{"compound": "Janus SnSSe", "space_group": "P3m1", "method": "hybrid DFT (HSE06)", "calculated Eg [eV]": 1.47, "measured": "SnSSe (alloy, P-3m1): band gap 1.59 eV (nanostructure, diffuse reflectance)"}
{"compound": "wurtzite indium arsenide", "system": "-3% equibiaxial strain in (0001)", "method": "hybrid DFT (HSE06)", "calculated Eg [eV]": 0.00, "measured": "InAs (wurtzite, P63mc): band gap 0.48 eV (nanostructure, 10 K, polarized photocurrent spectroscopy)"}
{"compound": "Hf2Ta3MoC6", "space_group": "Cm", "method": "DFT (PBE)", "calculated Eg [eV]": 0.00}
{"compound": "indium monotelluride", "space_group": "#12", "method": "B3LYP", "remark": "doubtful: the step to a band edge, which was taken from another method's bands, may not hold here", "calculated Eg [eV]": 0.94, "measured": "InTe (tetragonal TlSe-type, I4/mcm): band gap 0.4 eV (77 K, scanning tunnelling spectroscopy)"}
{"compound": "wurtzite AlSb", "space_group": "P63mc", "method": "PBE0", "calculated Eg [eV]": 2.25, "measured": "AlSb (phase not stated): band gap 1.6 eV (indirect, conduction minimum at X)"}
{"compound": "theta-tantalum nitride", "space_group": "#187", "system": "+1.5% equibiaxial strain in (0001)", "method": "DFT-LDA", "calculated Eg [eV]": 0.00, "measured": "unstrained TaN (ε, hexagonal, P-62m): band gap 0 eV (a metal, no gap)"}
{"compound": "magnesium metastannate", "space_group": "#161", "system": "uniaxial [0001] strain of -3%", "method": "PBE0@PBE", "calculated Eg [eV]": 4.78, "measured": "MgSnO3 (phase not stated): optical gap 3.38 eV (film, direct allowed, spray-deposited from 1:1 Mg:Sn solution, annealed at 500 C, Tauc plot)"}
{"compound": "CeCu2Ge2 (cerium copper germanide)", "space_group": "#139", "system": "+2.25% equibiaxial strain in (001)", "method": "DFT (PBE)", "calculated Eg [eV]": 0.00, "measured": "unstrained CeCu2Ge2 (I4/mmm): band gap 0 eV (a metal, no gap)"}
{"compound": "ordered GaP0.5As0.5", "space_group": "#156", "system": "at p = 3 GPa", "method": "HSE06@PBE", "calculated Eg [eV]": 1.74, "measured": "GaP0.5As0.5 (alloy, F-43m) at ambient pressure: band gap 2.0 eV (300 K)"}
{"compound": "ZnPb3O4 (zinc lead oxide)", "space_group": "#99", "system": "uniaxial [100] strain of +0.5%", "method": "HSE06@PBE", "calculated Eg [eV]": 2.34}
{"compound": "ScInAlN3", "space_group": "P3m1", "system": "+3.6% shear strain between [1-100] and [0001]", "method": "AM05", "calculated Eg [eV]": 0.81}
{"compound": "In5BP6", "space_group": "#8", "method": "DFT (PBEsol)", "calculated Eg [eV]": 0.57}
{"compound": "half-Heusler CuMgSb", "space_group": "#216", "system": "+1.5% (001) biaxial strain, out-of-plane dimension fixed", "method": "DFT (PBE)", "calculated Eg [eV]": 0.00}
{"compound": "intermetallic Cu2CoPtAl4", "space_group": "#65", "method": "DFT (PBEsol)", "calculated Eg [eV]": 0.00}
{"compound": "rutile (titanium dioxide)", "system": "+3% [001] uniaxial strain, lateral dimensions fixed", "method": "DFT (PBEsol)", "calculated Eg [eV]": 1.75, "measured": "unstrained TiO2 (rutile, P42/mnm): band gap 3.0 eV"}
{"compound": "ordered Hf0.5Zr0.5O2", "space_group": "#59", "system": "uniaxial [001] strain of -0.8%", "method": "DFT (PBEsol)", "calculated Eg [eV]": 4.02}